Task: estimate the LDA result for ordered Mg0.5Hg0.5O (P3m1, #156) (remark: without LO-TO splitting).
Answer: highest Γ-point phonon frequency 604 cm^-1

Q: What does MACE-MPA-0 (machine-learned potential) give for NbV (Cmmm) (remark: without LO-TO splitting)?
A: The highest Γ-point phonon frequency is 192 cm^-1.

Task: estimate the CHGNet 0.3.0 (machine-learned potential) result for SiIn (Fm-3m) (remark: without LO-TO splitting).
Answer: highest Γ-point phonon frequency 126 cm^-1

Task: estimate the PBE result for ZrTi2VSi4 (Pmm2, #25) (remark: without LO-TO splitting).
Answer: highest Γ-point phonon frequency 409 cm^-1

Q: What does PBE give for RuSi2 (Fm-3m, #225) (using the CoSi2 cell parameters) (remark: without LO-TO splitting)?
A: The highest Γ-point phonon frequency is 386 cm^-1.

In experiments on unstrained GeO2 (rutile-type, P42/mnm), the highest zone-centre phonon is 873 cm⁻¹ (300 K, micro-Raman spectroscopy).
Task: estimate the PBE result for argutite (germanium dioxide) ((001) in-plane biaxial strain of -3%, no out-of-plane cell relaxation) (remark: without LO-TO splitting).
Answer: highest Γ-point phonon frequency 864 cm^-1

Task: estimate the RPBE result for B2NP (R3m, #160) (remark: without LO-TO splitting).
Answer: highest Γ-point phonon frequency 964 cm^-1

Q: What does LDA give for Ge3Si (C2/m) (remark: without LO-TO splitting)?
A: The highest Γ-point phonon frequency is 469 cm^-1.

Q: What does PBEsol give for CSi3O8 (P3m1, #156) (remark: without LO-TO splitting)?
A: The highest Γ-point phonon frequency is 1343 cm^-1.

Task: estimate the MACE-MPA-0 (machine-learned potential) result for K4SbVO6 (P3, #143) (remark: without LO-TO splitting).
Answer: highest Γ-point phonon frequency 805 cm^-1

As measured, unstrained SrTiO3 (cubic perovskite, Pm-3m) has a highest zone-centre phonon of 546 cm⁻¹ (earlier experimental reports).
Task: estimate the PBE result for cubic strontium titanate (Pm-3m, #221) ((110) in-plane biaxial strain of -3.6%, no out-of-plane cell relaxation) (remark: without LO-TO splitting).
Answer: highest Γ-point phonon frequency 616 cm^-1

Q: What does PBEsol give for Cs2NaAlCl6 (Fm-3m, #225) (remark: without LO-TO splitting)?
A: The highest Γ-point phonon frequency is 337 cm^-1.

Q: What does PET-MAD-S 1.6 (machine-learned potential) give for ordered Zr0.75Ti0.25N (P4/mmm, #123) (biaxial ε∥ = +1.5%, (001) plane) (remark: without LO-TO splitting)?
A: The highest Γ-point phonon frequency is 598 cm^-1.

Task: estimate the PBEsol result for ordered In0.25Ga0.75P (R3m, #160) ((0001) in-plane biaxial strain of +3%, no out-of-plane cell relaxation) (remark: without LO-TO splitting).
Answer: highest Γ-point phonon frequency 358 cm^-1

Task: estimate the PBE+D3(BJ) result for CuBi2 (I4/mmm, #139) (remark: without LO-TO splitting).
Answer: highest Γ-point phonon frequency 108 cm^-1

Task: estimate the PET-OMat-S (machine-learned potential) result for CsCl-type AgCd (remark: without LO-TO splitting).
Answer: highest Γ-point phonon frequency 122 cm^-1

Q: What does PET-OMat-S (machine-learned potential) give for GeBi2S4 (I-4m2, #119) (remark: without LO-TO splitting)?
A: The highest Γ-point phonon frequency is 222 cm^-1.

Q: What does MACE-MPA-0 (machine-learned potential) give for InGa2AlO6 (R3, #146) (remark: without LO-TO splitting)?
A: The highest Γ-point phonon frequency is 644 cm^-1.

Task: estimate the LDA result for Li5InN2Te (P4/mmm, #123) (remark: without LO-TO splitting).
Answer: highest Γ-point phonon frequency 794 cm^-1

Task: estimate the PET-OMat-S (machine-learned potential) result for Li4AuCuSb2 (R3m) (+1% biaxial strain in the (0001) plane) (remark: without LO-TO splitting).
Answer: highest Γ-point phonon frequency 361 cm^-1

Task: estimate the PET-OMAD-S (machine-learned potential) result for W2Si3C5 (R3m, #160) (remark: without LO-TO splitting).
Answer: highest Γ-point phonon frequency 834 cm^-1

Q: What does MACE-MPA-0 (machine-learned potential) give for HgBa2CuO4 (P4/mmm) (remark: without LO-TO splitting)?
A: The highest Γ-point phonon frequency is 586 cm^-1.

Q: What does rev-vdW-DF2 give for ordered Ta0.5Nb0.5P (Imm2, #44) (biaxial ε∥ = +2%, (001) plane) (remark: without LO-TO splitting)?
A: The highest Γ-point phonon frequency is 391 cm^-1.

Task: estimate the MACE-MPA-0+D3(BJ) (machine-learned potential) result for a sheet of BiSbSTe2 (+4.5% biaxial strain in its plane) (remark: without LO-TO splitting).
Answer: highest Γ-point phonon frequency 256 cm^-1